Calculated properties

ordered Mg0.5Zn0.5O [#156], +2% biaxial strain in the (0001) plane by rigid-ion Morse (force field) → energy relative to the unstrained cell 3.550 meV/atom, mean in-plane stress, positive in tension 2.024 GPa
ordered Cd0.4Zn0.6O [#119] by DFT (PBEsol) → computed band gap 0.00 eV [measured: Cd0.4Zn0.6O (alloy, wurtzite, P63mc): optical gap 2.95 eV (direct, electrodeposited polycrystalline film, optical transmission)]
hexagonal La2O2S [P-3m1], +1.2% biaxial strain in the (11-20) plane by DFT (PBEsol) → lowest optical phonon at the zone centre (negative if imaginary) 101.9 cm⁻¹, mean electronic relative permittivity 5.365, long-wavelength refractive index (mean over directions) 2.316 [measured: unstrained La2O2S (P-3m1): electronic permittivity 4.67, refractive index 2.21]
Cs2NaBiI6 [#225], +0.75% biaxial strain in the (111) plane by DFT (PBE) (remark: doubtful) → mean electron effective mass 0.33 electron masses
ZnSiN2 [#160], +1.6% biaxial strain in the (0001) plane, other dimensions held by PET-OMAD-S (machine-learned potential) → lowest optical phonon at the zone centre (negative if imaginary) 178.5 cm⁻¹
Si7C [P3m1] by TPSS → density of states within about 0.2 eV of the Fermi level 0.082 states/eV per atom
OsO3 [#221] by DFT (r2SCAN) → lowest optical phonon at the zone centre (negative if imaginary) 329.6 cm⁻¹
AlRhCo2 [#166], on the lattice of IrRhCo2 by DFT (PBE) → density of states within about 0.2 eV of the Fermi level 1.222 states/eV per atom, mean Fermi velocity 2.384 10⁵ m/s, spin polarisation near the Fermi level -31.12 %, largest spin moment on one atom 1.320 μB
C15 CaPd2 [#227], at 1.5 GPa by LDA (VWN) → density of states within about 0.2 eV of the Fermi level 0.586 states/eV per atom
Mg2SnSiP4 [#5] by DFT (PBEsol) → hole mass (harmonic mean over directions) 0.328 m_e
In3Ag5O4 [P2] by DFT (PBE) → formation energy -0.27 eV per atom
wurtzite BN by PBE+D3(BJ)-ATM (remark: without LO-TO splitting) → highest zone-center phonon frequency 1119 cm⁻¹ [measured: BN (hexagonal, AA' stacking, P63/mmc): highest zone-centre phonon 1366 cm⁻¹ (Raman spectroscopy)]